Computed values

[HSE06] GeBi₂Te₄, ultrathin sheet, uniaxial ε = +1% along the shortest lattice translation (remark: doubtful: the k-points may have missed a band edge, or a crossing of bands): computed band gap = 1.34 eV
[PET-OMat-S (machine-learned potential)] InNiBr₃ (Pnma, No. 62): lowest optical phonon at the zone centre (negative if imaginary) = 20.94 cm⁻¹
[PBE] ordered Al₀.₇₅Ga₀.₂₅N (P3m1, No. 156), applied [11̄00]–[0001] shear of +4.5%: mean electron effective mass = 0.27 m_e
[mBJ] NiCO3 (R-3c), +4.5% shear strain between [11-20] and [1-100]: largest spin moment on one atom = 1.813 μB; vs expt.: NiCO3 (R-3c): ordered moment 1.9 μB (for Ni, at 4.5 K, by neutron diffraction, on a powder)
[PET-OMAD-S (machine-learned potential)] MgCu₂Te₃ (P3m1, No. 156): volume = 27.1 Å³/atom
[PBEsol] HfZr₆TiN₈ (P2/m, No. 10): formation energy = -1.95 eV/atom
[r2SCAN] Al2AsSb (P-4m2) (remark: doubtful): mean electronic relative permittivity = 9.403, long-wavelength refractive index (mean over directions) = 3.067
[MACE-MPA-0 (machine-learned potential)] La₂Co₃ (Cmce, No. 64), under uniaxial strain of +3% in the [100] direction, other dimensions fixed: energy relative to the unstrained cell = 5.077 meV/atom, uniaxial stress, positive in tension = 2.703 GPa
[PET-OMat-S (machine-learned potential)] HfRuPtSi₂ (I4̄m2, No. 119): formation energy = -0.78 eV/atom
[r2SCAN] rock-salt ZrN: volume = 12.0 Å³/atom; vs expt.: volume 11.99 Å³/atom (diffraction)
[PBEsol] cubic perovskite PbTiO₃: volume = 12.1 Å³/atom; vs expt.: PbTiO3 (P4mm): volume 12.66 Å³/atom (90 K, diffraction)
[MACE-MPA-0+D3(BJ) (machine-learned potential)] tetragonal YPO₄: volume = 12.1 Å³/atom; vs expt.: volume 11.90 Å³/atom (diffraction)